{"compound": "Bi₃SbS₆", "system": "isolated sheet", "method": "PBE", "nearest-neighbor distance averaged over all atoms [Å]": 2.617, "geometric thickness (center to center of the outermost atoms) [Å]": 5.393, "cell length a [Å]": 3.997, "unit-cell parameter b [Å]": 10.65, "average distance between Sb and its 3 nearest neighbours [Å]": 2.625, "average distance between Bi and its 3 nearest neighbours [Å]": 2.678}
{"compound": "Ge₃H", "system": "isolated sheet, with F for the outermost H", "method": "r²SCAN", "EA [eV]": 6.64}
{"compound": "Fe2P-type Pt₂Ge", "method": "PBE", "formation energy [eV atom⁻¹]": -0.34}
{"compound": "AgBa₂Sb", "space_group": "No. 225", "system": "(110) surface, 5.9 Å film", "method": "PBE", "nearest-neighbor distance averaged over all atoms [Å]": 3.452, "height difference between the highest and lowest nuclei in the film [Å]": 2.878, "minimum distance between any two atoms [Å]": 3.431}
{"compound": "Al₆As₂PSb₃", "space_group": "No. 157", "system": "neutral As vacancy, 36-atom cell", "method": "HSE06", "largest single-site spin moment (m_max) [Bohr magnetons]": 0.054}
{"compound": "vanadium diselenide (VSe₂)", "space_group": "No. 164", "method": "rev-vdW-DF2", "density of electronic states g(E) within roughly 0.2 eV on either side of the Fermi level [states/eV per atom]": 0.800, "⟨vF⟩ [10⁵ m/s]": 2.977}
{"compound": "Fe3CoNi2", "space_group": "C2/m", "method": "PBE", "minimum distance between any two atoms [Å]": 2.493}
{"compound": "ordered Mg₀.₂₅Cd₀.₇₅S", "space_group": "No. 215", "method": "PBE", "cell length a [Å]": 5.870}
{"compound": "tetragonal diiron arsenide", "method": "PBE", "density of electronic states g(E) within roughly 0.4 eV on either side of the Fermi level [states/eV per atom]": 0.981, "spin polarisation in the vicinity of the Fermi level [%]": -53.48, "largest single-site spin moment (m_max) [Bohr magnetons]": 2.496, "experimental value": "ordered moment 1.28 μB (for Fe, 290 K, Fe I site)"}
{"compound": "zinc silicon nitride (ZnSiN₂)", "space_group": "No. 156", "method": "PBE", "electron effective mass m* [mₑ]": 0.22}
{"compound": "HfZrTiN3", "space_group": "Imm2", "system": "(010) surface, 4.4 Å film", "method": "r2SCAN+SOC", "WF [eV]": 2.58}
{"compound": "Ta₂ZrC₃", "space_group": "No. 164", "system": "(101̄0) surface, 11.0 Å film", "method": "PBEsol", "density of electronic states g(E) within roughly 0.2 eV on either side of the Fermi level [states/eV per atom]": 0.285}
{"compound": "ordered Zr₀.₂₅Ti₀.₇₅N", "space_group": "No. 12", "system": "(010) surface, 4.6 Å film", "method": "PBE", "theoretical band gap Eg [eV]": 0.00}
{"compound": "Al₃Cu", "space_group": "No. 221", "system": "(111) surface, 4.5 Å film", "method": "PBEsol", "density of electronic states g(E) within roughly 0.2 eV on either side of the Fermi level [states/eV per atom]": 0.672}
{"compound": "chalcopyrite AgInSe2", "space_group": "I-42d", "system": "Pb substituting for Ag, 1 in 8", "method": "r²SCAN", "cell length a [Å]": 6.229, "unit-cell edge length c [Å]": 11.98, "average nearest-neighbor distance at the 4-coordinate dopant site [Å]": 2.943, "relative change in volume per atom [%]": 3.457}
{"compound": "HfTiSi2", "space_group": "Pmn21", "system": "(100) surface, 5.5 Å film", "method": "PET-OMat-S (machine-learned potential)", "surface energy σ [J/m^2]": 1.82}
{"compound": "InAlSb2", "space_group": "P3m1", "system": "(11-20) surface, 8.9 Å film", "method": "HSE06@PBE", "theoretical band gap Eg [eV]": 1.55}
{"compound": "NiCr2Te4", "space_group": "C2/m", "system": "(001) surface, 11.9 Å film", "method": "PBE", "net spin moment [Bohr magnetons per atom]": 0.84}
{"compound": "Ga2SeS", "space_group": "R3m", "method": "PBE+D3(BJ)", "harmonic mean of the directional hole effective masses [mₑ]": 0.308}
{"compound": "ZrPt", "system": "(001) film, about 8 Å thick, with Si for the outermost Pt", "method": "PBE", "density of electronic states g(E) within roughly 0.2 eV on either side of the Fermi level [states/eV per atom]": 0.873}
{"compound": "ordered InAs₀.₇₅P₀.₂₅", "space_group": "No. 215", "system": "neutral antisite As on the In sublattice, 32-atom cell", "method": "PBE", "mean radial displacement of the defect's first coordination shell (positive outward) [Å]": -0.027, "largest atomic shift in the host crystal [Å]": 0.046}
{"compound": "Co₂LiO₄", "space_group": "No. 74", "system": "Cu substitutional on Li, 1 in 4", "method": "r²SCAN", "density of electronic states g(E) within roughly 0.4 eV on either side of the Fermi level [states/eV per atom]": 0.358, "spin polarisation in the vicinity of the Fermi level [%]": -1.13, "net μ_spin per cell [Bohr magnetons]": 0.658, "largest single-site spin moment (m_max) [Bohr magnetons]": 2.714}
{"compound": "zinc-blende gallium phosphide", "method": "revTPSS", "theoretical width of the largest electronic gap close to EF [eV]": 1.536, "theoretical gap between the highest occupied and lowest unoccupied levels [eV]": 1.536, "experimental value": "band gap 2.26 eV (approximate)"}
{"compound": "1T-NiTe2", "space_group": "P-3m1", "system": "(11-20) surface, 9.6 Å film", "method": "LDA", "theoretical band gap Eg [eV]": 0.00, "experimental value": "bulk NiTe2 (P-3m1): band gap 0 eV (a metal, no gap)"}
{"compound": "HgZnS2", "space_group": "P3m1", "system": "In substituting for Hg (site 2 of 3), 1 in 9", "method": "LDA", "theoretical gap between the highest occupied and lowest unoccupied levels [eV]": 0.000}
{"compound": "vacancy-ordered double perovskite cesium hafnium chloride", "system": "(111) surface, 11.9 Å film", "method": "PBEsol", "surface energy σ [J/m^2]": 0.06}
{"compound": "Ti2GaSi", "space_group": "Pmc21", "method": "PBEsol", "density of electronic states g(E) within roughly 0.2 eV on either side of the Fermi level [states/eV per atom]": 0.689}
{"compound": "ordered Si₀.₅Ge₀.₅", "space_group": "No. 6", "system": "neutral antisite Ge on the Si sublattice (site 4 of 4), 32-atom cell", "method": "HSE06@PBE", "theoretical width of the largest electronic gap close to EF [eV]": 0.872, "theoretical gap between the highest occupied and lowest unoccupied levels [eV]": 0.872, "experimental value": "Si0.5Ge0.5 (alloy, amorphous): optical gap 1.43 eV (film, hydrogenated a-Si,Ge:H, about 50 at.% Ge, magnetron sputtered, Tauc plot)"}
{"compound": "ordered GaTe₀.₅S₀.₅", "space_group": "No. 160", "system": "isolated sheet, 1 layer", "method": "SCAN", "remark": "doubtful", "EA [eV]": 4.39}
{"compound": "PdPtCo₂", "space_group": "No. 47", "method": "EAM (force field)", "volume per atom [Å^3/atom]": 13.0}
{"compound": "Pt₃GeSi", "space_group": "No. 63", "method": "r²SCAN", "density of electronic states g(E) within roughly 0.4 eV on either side of the Fermi level [states/eV per atom]": 0.306}
{"compound": "ScTaFe", "space_group": "Fmmm", "method": "MACE-MPA-0 (machine-learned potential)", "volume per atom [Å^3/atom]": 16.6}